Calculated properties

Formula; Space group; Case; measured; Functional; Remark; Result
Fe5Si7; I4mm; -; -; DFT (r2SCAN); -; formation energy from the elements -0.10 eV/atom
Hf2Ta3Sb4; Cm; -; -; DFT (r2SCAN); -; volume per atom 22.2 Å³/atom
Cu3Au-type Ni3In; -; -; -; DFT (LDA); -; total magnetic moment per atom 0.00 Bohr magnetons per atom
PuTe; Pm-3m; -; -; DFT (r2SCAN); -; "density of states within about 0.2 eV of the Fermi energy 0.897 states/eV per atom; average electron speed at the Fermi level 2.058 10⁵ m/s; spin polarisation in the vicinity of the Fermi level 99.61 %; shear modulus (VRH average) 31.93 GPa; aggregate Young's modulus Y (VRH) 81.64 GPa; c11 97.45 GPa"
RuIn3; P42/mnm; -0.8% uniaxial strain along [100]; -; DFT (PBEsol); -; calculated direct gap E_g,dir 0.602 eV
Hf2TaRu; P4/mmm; -; -; DFT (PBEsol); -; "density of states within about 0.2 eV of the Fermi energy 0.884 states/eV per atom; average electron speed at the Fermi level 4.375 10⁵ m/s; shear modulus (VRH average) 80.13 GPa; aggregate Young's modulus Y (VRH) 208.8 GPa; c11 303.1 GPa; c12 116.4 GPa"
CoPt2Pd5; I4/mmm; -; -; PBEsol+DMFT; -; "long-time d-shell moment in the paramagnet (maximum over sites) 1.915 μ_B; maximum short-time (τ = 0) d-shell moment 2.010 μ_B"
Fe7Ni; Pmmm; -2.25% biaxial strain in the (001) plane; -; MACE-MPA-0 (machine-learned potential); -; "energy difference ΔE with respect to the unstrained lattice 14.65 meV per atom; average in-plane normal stress (+ tensile, − compressive) -9.118 GPa"
Ce2S2Te; P-3m1; -; -; WC; -; largest on-site spin moment 0.914 μ_B
Ca4Au4Si3Ge; R3; -; -; MACE-MPA-0 (machine-learned potential); -; formation energy from the elements -0.57 eV/atom
CrMoRu6; P-6m2; +3% axial strain along [11-20] at fixed cross-section; -; DFT (r2SCAN); -; "density of states within about 0.2 eV of the Fermi energy 1.079 states/eV per atom; energy difference ΔE with respect to the unstrained lattice 18.60 meV per atom; σ (uniaxial, tension positive) 13.83 GPa"
Ta2CuCS2; P3m1; -; -; SevenNet-0 (machine-learned potential); -; "shear modulus (VRH average) 40.41 GPa; aggregate Young's modulus Y (VRH) 111.2 GPa; c11 198.1 GPa; c12 98.69 GPa; c13 132.7 GPa; c33 243.9 GPa"
TiSn3SSe7; Pm; -; -; HSE06+D3(BJ); doubtful: it includes the strain energy of another functional's geometry; formation energy from the elements -0.62 eV/atom
δ′-NbN; P6_3/mmc; shear strain of +2.25% between the [0001] and [1-100] directions; unstrained NbN (phase not stated): band gap = 0 eV (a metal, no gap); hybrid DFT (HSE06); -; calculated E_gap 0.00 eV
zinc blende GaN; -; -; GaN (P63mc): volume = 11.52 Å³/atom (diffraction); CAM-B3LYP; -; volume per atom 11.4 Å³/atom
Sn4S5Te3; P3m1; uniaxial strain ∥ [1-100]: -2%; -; HSE06+D3(BJ); -; calculated E_gap 0.00 eV
Mn2CoGe; F-43m; pressure: 16 GPa; -; hybrid DFT (HSE06); doubtful: the run may have ended in a false, metastable or unconverged electronic or spin state; "density of states within about 0.2 eV of the Fermi energy 0.129 states/eV per atom; spin polarisation in the vicinity of the Fermi level 99.99 %; largest on-site spin moment 3.921 μ_B"
YPO4; P6_222; -; -; hybrid DFT (HSE06); doubtful; reciprocal of the direction-averaged inverse hole effective mass 3.430 m_0
CaPdAg; Imma; -; -; SevenNet-0 (machine-learned potential); -; formation energy from the elements -0.52 eV/atom
C18H10S4; P-1; pressure: 2 GPa; -; r2SCAN+rVV10; -; calculated direct gap E_g,dir 0.961 eV
TiWMo2Si2Ge6; Imm2; -; -; DFT (r2SCAN); -; formation energy from the elements -0.14 eV/atom
Heusler-type Mn3Si; -; -; formation enthalpy = -110.5 kJ/mol (cubic, 298 K); MACE-MPA-0 (machine-learned potential); -; formation energy from the elements -0.33 eV/atom
Ti2Co7; Fmmm; -; -; optB86b-vdW; -; "density of states within about 0.2 eV of the Fermi energy 1.403 states/eV per atom; spin polarisation in the vicinity of the Fermi level -51.08 %; largest on-site spin moment 1.224 μ_B"
MgAg2MnO4; P2/m; -2.25% biaxial strain in the (001) plane; -; N12; -; total magnetic moment per atom 0.38 Bohr magnetons per atom
6R-TaSe2; R3m; pressure: 1.5 GPa; TaSe2 (P63/mmc) at ambient pressure: volume = 21.58 Å³/atom (diffraction); DFT (LDA); -; volume per atom 19.8 Å³/atom
SnGeC4; Cm; -; -; DFT (r2SCAN); -; formation energy from the elements 0.78 eV/atom
NaIn2TiCl6; R-3; -; -; DFT (r2SCAN); -; volume per atom 26.2 Å³/atom
Cs4CdSc2Cl12; R-3m; -; -; DFT (PBEsol); doubtful; reciprocal of the direction-averaged inverse hole effective mass 1.712 m_0
W8Re; I4/mmm; -; -; HSE12s; -; calculated E_gap 0.00 eV
MgHf4TiNi6; Imm2; +0.5% biaxial strain in the (001) plane; -; vdW-DF2; -; density of states within about 0.4 eV of the Fermi energy 0.819 states/eV per atom
AgHgAl2O4; P-6m2; -; -; DFT (PBEsol); -; density of states within about 0.2 eV of the Fermi energy 0.416 states/eV per atom
MgTiO3; R-3; ordered R-3 structure with 62% unlike-atom pairs; -; DFT (PBEsol); -; volume per atom 10.4 Å³/atom